Q: What does DFT-r2SCAN give for TaMoGe2Si2 in #12?
A: The density of states within about 0.2 eV of the Fermi level is 0.265 states/eV per atom, the Drude plasma energy (mean over directions) is 4.119 eV and the resistivity times mean free path, ρλ (mean over directions) is 18.09 10⁻¹⁶ Ω m².

Q: What does DFT-PBEsol give for Mn<sub>2</sub>CoGa in F-43m (remark: doubtful)?
A: The net magnetic moment is 0.51 μB per atom.
As measured, it has a saturation moment per atom of 0.5125 μB (polycrystal, 5 K, SQUID VSM magnetisation).

Task: estimate the evGW0@r2SCAN result for Mg<sub>2</sub>CdZnO<sub>4</sub> in P-4m2 (external pressure of 4 GPa).
Answer: calculated smallest direct gap 3.547 eV

Task: estimate the r2SCAN+D3(BJ) result for K<sub>3</sub>NaCu<sub>2</sub>As<sub>2</sub> in Pm.
Answer: hole mass (harmonic mean over directions) 1.627 m_e and energy of mixing from Na2CuAs and K2CuAs in the Cmcm structure 18.89 meV/atom

Q: What does optB88-vdW give for Cd<sub>3</sub>SSe<sub>2</sub> in Cc?
A: The volume is 28.4 Å³ per atom.

Q: What does DFT-r2SCAN give for ZrPd<sub>3</sub>Si<sub>2</sub> in P6/mmm?
A: The formation energy is -0.55 eV per atom.

Task: estimate the DFT (LDA) result for RbKO in F-43m (remark: without LO-TO splitting).
Answer: highest zone-center phonon frequency 219 cm⁻¹

Task: estimate the r2SCAN+D3(BJ)-ATM result for In<sub>5</sub>P<sub>2</sub>As<sub>2</sub>Sb in Cm.
Answer: calculated band gap 0.22 eV

Task: estimate the DFT-r2SCAN result for Ti<sub>2</sub>CuPd<sub>5</sub> in I4/mmm (ε<sub>biax</sub> = -3.6% in the (001) plane).
Answer: volume 14.0 Å³ per atom

Q: What does DFT-r2SCAN give for Nb<sub>4</sub>Cu in Fmmm?
A: The density of states within about 0.2 eV of the Fermi level is 0.871 states/eV per atom.

Q: What does DFT-PBEsol give for YMgGa in P6<sub>3</sub>mc (external pressure of 4 GPa)?
A: The density of states within about 0.2 eV of the Fermi level is 0.526 states/eV per atom.

Task: estimate the DFT-HSE06 result for BeZnSe<sub>2</sub> in Pna2<sub>1</sub>.
Answer: calculated band gap 3.65 eV

Q: What does DFT (LDA) give for Zr<sub>2</sub>Se in P4/nmm?
A: The density of states within about 0.2 eV of the Fermi level is 0.684 states/eV per atom.

Q: What does DFT-PBEsol give for BN in F-43m (uniaxial strain ∥ [001]: +3.6%) (remark: without LO-TO splitting)?
A: The highest zone-center phonon frequency is 1026 cm⁻¹.
As measured, unstrained BN (zinc blende (cubic), F-43m) has a highest zone-centre phonon of 1056 cm⁻¹ (Raman scattering).

Q: What does DFT-r2SCAN give for KTl<sub>2</sub>TaO<sub>4</sub> in Cm (ε<sub>biax</sub> = -0.5% in the (001) plane)?
A: The energy relative to the unstrained cell is 0.183 meV/atom and the mean in-plane stress, positive in tension is -0.278 GPa.

Task: estimate the DFT-HSE06 result for BaZn<sub>3</sub>Ga in I4mm (remark: doubtful: it includes the strain energy of another functional's geometry).
Answer: formation energy -0.25 eV per atom

Q: What does DFT (LDA) give for VP in P-6m2?
A: The volume is 12.6 Å³ per atom.
When VP (P63/mmc) is measured, the volume is 13.62 Å³/atom (diffraction).

Task: estimate the PET-MAD-S 1.6 (machine-learned potential) result for Ta<sub>2</sub>O<sub>5</sub> in Pmmn.
Answer: volume 13.8 Å³ per atom
When Ta2O5 (Pmmm) is measured, the volume is 12.73 Å³/atom (diffraction).

Task: estimate the vdW-DF-cx result for AlB<sub>2</sub>AsPSb in Cm (remark: doubtful: the gap is so narrow that the bands may be inverted).
Answer: mean electron effective mass 0.39 electron masses

Task: estimate the MACE-MPA-0 (machine-learned potential) result for Cd<sub>2</sub>SiO<sub>4</sub> in I4/mmm (remark: without LO-TO splitting).
Answer: highest zone-center phonon frequency 729 cm⁻¹

Q: What does DFT-r2SCAN give for Ta<sub>2</sub>Ni<sub>4</sub>AlGe<sub>5</sub> in I4/mmm?
A: The formation energy is -0.04 eV per atom.

Task: estimate the PET-OMat-S (machine-learned potential) result for Ti<sub>2</sub>TaSn in Cmcm.
Answer: formation energy -0.28 eV per atom

Task: estimate the DFT-PBEsol result for La<sub>2</sub>MnO<sub>4</sub> in I4/mmm (external pressure of 16 GPa).
Answer: volume 12.8 Å³ per atom

Task: estimate the DFT-PBEsol result for Sr<sub>4</sub>As<sub>2</sub>ClBr in P2/m (ε<sub>biax</sub> = +2% in the (100) plane).
Answer: volume 31.7 Å³ per atom